{"compound": "CaMgV2P4", "space_group": "P4/mmm", "method": "GGA-PBE", "remark": "without LO-TO splitting", "highest-frequency Γ mode without LO–TO splitting [cm⁻¹]": 470}
{"compound": "hexagonal diamond Si", "space_group": "P63/mmc", "system": "+3.6% biaxial strain in the (0001) plane, other dimensions held", "method": "r²SCAN", "remark": "without LO-TO splitting", "highest-frequency Γ mode without LO–TO splitting [cm⁻¹]": 491, "experiment": "unstrained Si (4-layer polytype, P63/mmc): highest zone-centre phonon = 516 cm⁻¹ (powder, Raman at room temperature)"}
{"compound": "B2 OsSi", "system": "+3% shear strain between [110] and [001]", "method": "optB88-vdW", "remark": "without LO-TO splitting", "highest-frequency Γ mode without LO–TO splitting [cm⁻¹]": 251}
{"compound": "2H-CuInO2", "system": "-3.6% biaxial strain in the (0001) plane, other dimensions held", "method": "LDA", "remark": "without LO-TO splitting", "highest-frequency Γ mode without LO–TO splitting [cm⁻¹]": 800, "experiment": "unstrained CuInO2 (3-layer polytype, R-3m): highest zone-centre phonon = 678 cm⁻¹ (powder, Raman)"}
{"compound": "rutile SnO2", "space_group": "P42/mnm", "system": "+1% uniaxial strain along [001]", "method": "LDA", "remark": "without LO-TO splitting", "highest-frequency Γ mode without LO–TO splitting [cm⁻¹]": 741, "experiment": "unstrained SnO2 (rutile, P42/mnm): highest zone-centre phonon = 776 cm⁻¹ (single crystal, B2g, Raman)"}
{"compound": "fluorite-type CoSi2", "space_group": "Fm-3m", "method": "GGA-PBE", "remark": "without LO-TO splitting", "highest-frequency Γ mode without LO–TO splitting [cm⁻¹]": 332}
{"compound": "CuAl5", "space_group": "R-3c", "method": "PET-OMat-S (machine-learned potential)", "remark": "without LO-TO splitting", "highest-frequency Γ mode without LO–TO splitting [cm⁻¹]": 324}
{"compound": "cubic diamond (C)", "system": "+1.5% biaxial strain in the (001) plane", "method": "CHGNet 0.3.0+D3(BJ) (machine-learned potential)", "remark": "without LO-TO splitting", "highest-frequency Γ mode without LO–TO splitting [cm⁻¹]": 1011, "experiment": "unstrained C (diamond, Fd-3m): highest zone-centre phonon = 1332 cm⁻¹ (single crystal, T2g, Raman)"}